WC predicts that rock-salt KBr (No. 225) has a calculated smallest direct gap of 4.417 eV. When KBr (Fm-3m) is measured, the band gap is 7.3 eV (threshold of recombination-luminescence excitation).